Simulation summary

Within Stillinger-Weber (force field), orthorhombic ordered Cd0.8Hg0.2S0.8Te0.2 in Imm2 is found to have a shear modulus (Hill average) of 31.10 GPa, a Young's modulus (Hill average) of 79.20 GPa, a Poisson's ratio (Hill average) of 0.274, a longitudinal speed of sound in a polycrystal of 4.194 km/s, a transverse speed of sound in a polycrystal of 2.341 km/s and an elastic Debye temperature of 260.2 K.
orthorhombic Hf2ZrNi4Si4 in Immm was studied in PET-OMat-S (machine-learned potential), where its shear modulus (Hill average) equals 104.2 GPa, its Young's modulus (Hill average) equals 259.6 GPa, its Poisson's ratio (Hill average) equals 0.246, its longitudinal speed of sound in a polycrystal equals 6.037 km/s, its transverse speed of sound in a polycrystal equals 3.504 km/s and its elastic Debye temperature equals 478.6 K.
tetragonal MgAg2SnSe4 in I-42m was studied in SevenNet-l3i5 (machine-learned potential), where its shear modulus (Hill average) equals 12.44 GPa, its Young's modulus (Hill average) equals 34.13 GPa, its elastic constant C11 equals 54.12 GPa, its elastic constant C12 equals 40.20 GPa, its elastic constant C13 equals 38.27 GPa and its elastic constant C33 equals 56.19 GPa.
Within SevenNet-0 (machine-learned potential), BaSr5S2Te2Se2 in Pm is found to have a shear modulus (Hill average) of 20.14 GPa, a Young's modulus (Hill average) of 51.33 GPa, a highest zone-centre vibration of the computed cell of 209.6 cm⁻¹, an energy of mixing from Ba3STeSe and Sr3STeSe in the P2/m structure of 9.471 meV/atom, a Poisson's ratio (Hill average) of 0.275 and a longitudinal speed of sound in a polycrystal of 3.857 km/s.
monoclinic Ni2Cu4SnSb7 in Pm was studied in PET-OMat-S (machine-learned potential), where its shear modulus (Hill average) equals 20.98 GPa, its Young's modulus (Hill average) equals 57.82 GPa, its highest zone-centre vibration of the computed cell equals 200.6 cm⁻¹, its Poisson's ratio (Hill average) equals 0.378, its longitudinal speed of sound in a polycrystal equals 3.728 km/s and its transverse speed of sound in a polycrystal equals 1.653 km/s.
monoclinic Sc5GeTe5 in C2/m was studied in PET-MAD-S 1.6 (machine-learned potential), where its shear modulus (Hill average) equals 37.19 GPa, its Young's modulus (Hill average) equals 89.91 GPa, its Poisson's ratio (Hill average) equals 0.209, its longitudinal speed of sound in a polycrystal equals 4.377 km/s, its transverse speed of sound in a polycrystal equals 2.655 km/s and its elastic Debye temperature equals 292.0 K.
Ag3Au3Sn4Sb4 in P-1 was studied in PET-MAD-S 1.6 (machine-learned potential), where its shear modulus (Hill average) equals 15.10 GPa, its Young's modulus (Hill average) equals 42.03 GPa, its highest zone-centre vibration of the computed cell equals 165.0 cm⁻¹, its Poisson's ratio (Hill average) equals 0.392, its longitudinal speed of sound in a polycrystal equals 3.063 km/s and its transverse speed of sound in a polycrystal equals 1.292 km/s.
Within SevenNet-0 (machine-learned potential), trigonal Ni3CuAl6 in P3m1 is found to have a shear modulus (Hill average) of 38.55 GPa, a Young's modulus (Hill average) of 105.3 GPa, an elastic constant C11 of 179.3 GPa, an elastic constant C12 of 109.1 GPa, an elastic constant C13 of 93.79 GPa and an elastic constant C33 of 225.6 GPa.
Within MACE-MPA-0 (machine-learned potential), MoP in Pnma is found to have a shear modulus (Hill average) of 126.9 GPa, a Young's modulus (Hill average) of 321.7 GPa, a Poisson's ratio (Hill average) of 0.268, a longitudinal speed of sound in a polycrystal of 7.397 km/s, a transverse speed of sound in a polycrystal of 4.165 km/s and an elastic Debye temperature of 566.9 K. Measurements on MoP (hexagonal WC-type, P-6m2) find a Debye temperature of 573 K (single crystal, calorimetric, specific heat).
tetragonal BaIr4Ge6 in I-42m was studied in SevenNet-0 (machine-learned potential) (remark: doubtful: the cell is unstable against strain in DFT), where its shear modulus (Hill average) equals 22.85 GPa, its Young's modulus (Hill average) equals 64.58 GPa, its elastic constant C11 equals 154.3 GPa, its elastic constant C12 equals 97.25 GPa, its elastic constant C13 equals 109.5 GPa and its elastic constant C33 equals 184.7 GPa.
Within PET-MAD-S 1.6+D3(BJ) (machine-learned potential), monoclinic ordered Ba0.5Sr2.5Au2Zn2As4 in C2/m is found to have a shear modulus (Hill average) of 32.03 GPa, a Young's modulus (Hill average) of 81.47 GPa, a highest zone-centre vibration of the computed cell of 214.6 cm⁻¹, an energy of mixing from Ba3Au2Zn2As4 and Sr3Au2Zn2As4 in the P-3m1 structure of 3.846 meV/atom, a Poisson's ratio (Hill average) of 0.272 and a longitudinal speed of sound in a polycrystal of 3.811 km/s.
Within MACE-MPA-0 (machine-learned potential), hexagonal HfTa2AlC2 in P6_3/mmc is found to have a shear modulus (Hill average) of 141.5 GPa, a Young's modulus (Hill average) of 351.6 GPa, an elastic constant C11 of 420.4 GPa, an elastic constant C12 of 138.5 GPa, an elastic constant C13 of 137.7 GPa and an elastic constant C33 of 382.7 GPa.
orthorhombic Ni5Cu3Au in Imm2 was studied in MACE-MPA-0 (machine-learned potential), where its shear modulus (Hill average) equals 67.72 GPa, its Young's modulus (Hill average) equals 178.3 GPa, its highest zone-centre vibration of the computed cell equals 241.3 cm⁻¹, its energy of mixing from Ni5Cu4 and Ni5Au4 in the I4/mmm structure equals 0.178 meV/atom, its Poisson's ratio (Hill average) equals 0.317 and its longitudinal speed of sound in a polycrystal equals 4.918 km/s.
Within PET-OMat-S (machine-learned potential), PtCo3Rh2Al6 in Amm2 is found to have a shear modulus (Hill average) of 54.20 GPa, a Young's modulus (Hill average) of 147.5 GPa, a highest zone-centre vibration of the computed cell of 383.9 cm⁻¹, an energy of mixing from PtCo5Al6 and PtRh5Al6 in the Cmmm structure of 12.19 meV/atom, a Poisson's ratio (Hill average) of 0.360 and a longitudinal speed of sound in a polycrystal of 5.582 km/s.
cubic BeCd3Te4 in P-43m was studied in DFT (r2SCAN), where its shear modulus (Hill average) equals 18.06 GPa, its Young's modulus (Hill average) equals 47.73 GPa, its elastic constant C11 equals 60.33 GPa, its elastic constant C12 equals 36.80 GPa, its elastic constant C44 equals 24.06 GPa and its Poisson's ratio (Hill average) equals 0.322.
tetragonal Sr5AgZn4 in P4/mmm was studied in PET-OMAD-S (machine-learned potential), where its shear modulus (Hill average) equals 20.01 GPa, its Young's modulus (Hill average) equals 48.90 GPa, its elastic constant C11 equals 52.00 GPa, its elastic constant C12 equals 17.82 GPa, its elastic constant C13 equals 18.20 GPa and its elastic constant C33 equals 51.36 GPa.